Simulation summary

1. WMo3S6Se2 (Cm): PET-OMat-S+D3(BJ) (machine-learned potential) minimum optical phonon frequency ω<sub>min</sub> at the Γ point (imaginary modes negative) 25.65 cm-1
2. potassium sodium aluminum telluride KNaAl<sub>2</sub>Te<sub>4</sub> (I422, tetragonal): r²SCAN minimum optical phonon frequency ω<sub>min</sub> at the Γ point (imaginary modes negative) 18.04 cm-1
3. potassium lithium telluride KLiTe<sub>2</sub> (P6<sub>3</sub>/mmc, hexagonal), at 3 GPa: PW91 minimum optical phonon frequency ω<sub>min</sub> at the Γ point (imaginary modes negative) -39.23 cm-1
4. scandium aluminum nitride Sc<sub>2</sub>AlN<sub>3</sub> (I4/mmm, tetragonal): PET-MAD-S 1.6 (machine-learned potential) minimum optical phonon frequency ω<sub>min</sub> at the Γ point (imaginary modes negative) 82.84 cm-1
5. RuPdGeSi (P4mm): MACE-MPA-0 (machine-learned potential) minimum optical phonon frequency ω<sub>min</sub> at the Γ point (imaginary modes negative) -32.11 cm-1
6. hafnium titanium sulfide HfTiS<sub>4</sub> (P-4m2, tetragonal): PBE minimum optical phonon frequency ω<sub>min</sub> at the Γ point (imaginary modes negative) -117.9 cm-1
7. yttrium scandium nitride YSc<sub>2</sub>N<sub>3</sub> (P-3m1, trigonal), under biaxial strain of -2.4% in the (0001) plane, other dimensions fixed: PBE minimum optical phonon frequency ω<sub>min</sub> at the Γ point (imaginary modes negative) 155.3 cm-1
8. GaAlAs2 (P3m1): PBE minimum optical phonon frequency ω<sub>min</sub> at the Γ point (imaginary modes negative) 63.32 cm-1
9. B20 RuGe (P213), -1.5% biaxial strain in the (001) plane: PBEsol minimum optical phonon frequency ω<sub>min</sub> at the Γ point (imaginary modes negative) 115.4 cm-1
10. B<sub>2</sub>AlP<sub>2</sub>As (P3m1, trigonal): PBE+D3 minimum optical phonon frequency ω<sub>min</sub> at the Γ point (imaginary modes negative) 105.0 cm-1
11. tungsten molybdenum selenide WMoSe<sub>4</sub>, two-dimensional crystal: PBEsol minimum optical phonon frequency ω<sub>min</sub> at the Γ point (imaginary modes negative) 102.7 cm-1
12. HfSnO4 (Cmmm): PET-OMAD-S (machine-learned potential) minimum optical phonon frequency ω<sub>min</sub> at the Γ point (imaginary modes negative) 52.92 cm-1
13. Cu-Au-Al compound Cu<sub>2</sub>AuAl (Fm-3m, cubic), at 2.5 GPa: PET-OMat-S (machine-learned potential) minimum optical phonon frequency ω<sub>min</sub> at the Γ point (imaginary modes negative) 152.7 cm-1
14. zirconium tin sulfide ZrSnS<sub>4</sub> (P2/m, monoclinic), at 0.5 GPa: PET-MAD-S 1.6+D3(BJ) (machine-learned potential) minimum optical phonon frequency ω<sub>min</sub> at the Γ point (imaginary modes negative) 61.25 cm-1
15. Al3As3N8 (Pm): SevenNet-l3i5 (machine-learned potential) minimum optical phonon frequency ω<sub>min</sub> at the Γ point (imaginary modes negative) 110.4 cm-1
16. tetragonal PbTiO<sub>3</sub>: rev-vdW-DF2 minimum optical phonon frequency ω<sub>min</sub> at the Γ point (imaginary modes negative) 89.26 cm-1
17. Nb<sub>3</sub>CrC<sub>2</sub>N<sub>2</sub> (Cm, monoclinic): PET-OMat-S (machine-learned potential) minimum optical phonon frequency ω<sub>min</sub> at the Γ point (imaginary modes negative) 173.8 cm-1
18. indium gallium aluminum phosphide In<sub>2</sub>GaAlP<sub>4</sub> (R3m, rhombohedral), at 2 GPa: PBEsol minimum optical phonon frequency ω<sub>min</sub> at the Γ point (imaginary modes negative) 43.65 cm-1
19. TiSi (Cmmm): PBE minimum optical phonon frequency ω<sub>min</sub> at the Γ point (imaginary modes negative) 122.7 cm-1
20. CuAu-ordered GaAlN2 (P-4m2), +3% shear strain between [110] and [001]: PBEsol minimum optical phonon frequency ω<sub>min</sub> at the Γ point (imaginary modes negative) 251.2 cm-1, mean clamped-ion dielectric constant 5.196 [expt.: Al0.5Ga0.5N (alloy, P63mc): electronic permittivity 4.4 (film, in the basal plane, infrared ellipsometry)]
21. barium zirconium tin oxide Ba<sub>3</sub>ZrSn<sub>2</sub>O<sub>9</sub> (P4/mmm, tetragonal): r²SCAN minimum optical phonon frequency ω<sub>min</sub> at the Γ point (imaginary modes negative) 79.71 cm-1
22. In5P2As2Sb (Imm2): PBEsol minimum optical phonon frequency ω<sub>min</sub> at the Γ point (imaginary modes negative) 34.57 cm-1
23. lithium bismuth oxide LiBiO<sub>2</sub> (P4mm, tetragonal), biaxially strained by +3% in the (100) plane: PBE+D3(BJ) minimum optical phonon frequency ω<sub>min</sub> at the Γ point (imaginary modes negative) 210.5 cm-1, mean clamped-ion dielectric constant 6.300, mean long-wavelength refractive index 2.510
24. CdZn<sub>3</sub>S<sub>3</sub>Se (R3m, rhombohedral), -1.5% [0001] uniaxial strain, lateral dimensions fixed: PBEsol minimum optical phonon frequency ω<sub>min</sub> at the Γ point (imaginary modes negative) 58.38 cm-1, mean clamped-ion dielectric constant 6.493, mean long-wavelength refractive index 2.548
25. lead oxide PbO, two-dimensional crystal, strained +1% along both in-plane axes: MACE-MPA-0 (machine-learned potential) minimum optical phonon frequency ω<sub>min</sub> at the Γ point (imaginary modes negative) 72.78 cm-1
26. trigonal Mg<sub>3</sub>As<sub>2</sub>: PET-MAD-S 1.6 (machine-learned potential) minimum optical phonon frequency ω<sub>min</sub> at the Γ point (imaginary modes negative) 115.3 cm-1
27. L10 TiGa: PET-OMat-S (machine-learned potential) minimum optical phonon frequency ω<sub>min</sub> at the Γ point (imaginary modes negative) 188.9 cm-1
28. CaPbNb2O6 (P4/mmm): SevenNet-l3i5 (machine-learned potential) minimum optical phonon frequency ω<sub>min</sub> at the Γ point (imaginary modes negative) -88.52 cm-1
29. fluorite-type PtAl<sub>2</sub> (Fm-3m, cubic), biaxially strained by +1% in the (001) plane: PET-OMAD-S (machine-learned potential) minimum optical phonon frequency ω<sub>min</sub> at the Γ point (imaginary modes negative) 232.7 cm-1
30. InGaPSb (P3m1, trigonal), under biaxial strain of +2% in the (0001) plane, other dimensions fixed: PBE minimum optical phonon frequency ω<sub>min</sub> at the Γ point (imaginary modes negative) 43.08 cm-1
31. sodium zinc phosphide NaZnP (P4/nmm, tetragonal), under uniaxial strain of -1.5% in the [001] direction: PBEsol minimum optical phonon frequency ω<sub>min</sub> at the Γ point (imaginary modes negative) 108.3 cm-1
32. SnSi<sub>3</sub>C<sub>4</sub> (P-43m, cubic), biaxially strained by -0.5% in the (111) plane: PBEsol minimum optical phonon frequency ω<sub>min</sub> at the Γ point (imaginary modes negative) 217.4 cm-1, mean clamped-ion dielectric constant 7.994, mean long-wavelength refractive index 2.827